1. monoclinic K3NaAu2Sb2 [Pm]: r²SCAN average volume per atom 31.8 A^3/atom
2. CaFe4Sb12 skutterudite, alternating spin-up and spin-down (110) planes: GGA-PBEsol average volume per atom 21.9 A^3/atom
3. Fe3SiO [Cmcm]: HISS average volume per atom 12.0 A^3/atom
4. tetragonal CrHfF6 [I4/mmm], alternating spin-up and spin-down (110) planes: r²SCAN average volume per atom 17.1 A^3/atom
5. triclinic C4H4TlI3N2 [P-1]: rVV10 average volume per atom 20.2 A^3/atom
6. Cs2KSnOF5 [I4mm], -2.4% uniaxial strain along [110]: r²SCAN average volume per atom 19.4 A^3/atom
7. orthorhombic NaFeF3 [Cmcm], ε_[010] = +1%, uniaxial: GGA-PBEsol average volume per atom 11.5 A^3/atom; vs experiment: unstrained NaFeF3 (Cmcm): volume 11.95 Å³/atom (300 K, diffraction)
8. In2Al2PAs3 [Cmm2], +1.5% biaxial strain in the (001) plane: MACE-MPA-0 (machine-learned potential) average volume per atom 25.8 A^3/atom
9. tetragonal K2NaLaF6 [P4/mcc]: MS1 average volume per atom 18.3 A^3/atom
10. monoclinic CmS2 [P21/m], ε_[001] = +0.8%, uniaxial: PBEsol+D4 average volume per atom 19.0 A^3/atom
11. zinc-blende SiSn: SCAN0 average volume per atom 26.6 A^3/atom
12. orthorhombic CdTe [Pnma]: rev-vdW-DF2 average volume per atom 33.7 A^3/atom; vs experiment: CdTe (F-43m): volume 34.01 Å³/atom (diffraction)
13. orthorhombic BaSrGa6AlIn [Imm2], (010) biaxial strain, ε = -1%: GGA-PBEsol average volume per atom 22.4 A^3/atom
14. W4PdGaS8 [F-43m]: HSE12s average volume per atom 18.0 A^3/atom
15. tetragonal Au3InSn2 [P4mm]: r2SCAN+rVV10 average volume per atom 21.7 A^3/atom
16. trigonal Ba3SrTaNbO9 [P3m1], (0001) biaxial strain, ε = +1%: MACE-MPA-0 (machine-learned potential) average volume per atom 16.4 A^3/atom
17. CuAu-ordered CuInS2 [P-4m2], ε_[110] = +1%, uniaxial: r²SCAN average volume per atom 21.2 A^3/atom; vs experiment: unstrained CuInS2 (I-42d): volume 21.20 Å³/atom (diffraction)
18. tetragonal BaEuCu2Se2F2 [P4mm]: PET-OMat-S (machine-learned potential) average volume per atom 19.5 A^3/atom
19. Ni6Pd2Sn3Sb [Pmm2], +1% uniaxial strain along [001]: HSE average volume per atom 16.0 A^3/atom
20. GdCoGe3 [Cmmm]: PET-OMat-S (machine-learned potential) average volume per atom 18.6 A^3/atom
21. monoclinic Ag2Al2S3Te [C2], ε_[001] = -0.8%, uniaxial: HSE average volume per atom 23.4 A^3/atom
22. tetragonal HfNbF6 [P4/mmm], P4/mmm ordered phase, 33% dissimilar pairs: MACE-MPA-0 (machine-learned potential) average volume per atom 18.6 A^3/atom
23. BN [P-6m2]: GFN1-xTB (tight binding) average volume per atom 9.3 A^3/atom; vs experiment: BN (F-43m): volume 5.91 Å³/atom (diffraction)
24. trigonal Ti2Ni4ZnAl [P-3m1]: BEEF-vdW average volume per atom 13.5 A^3/atom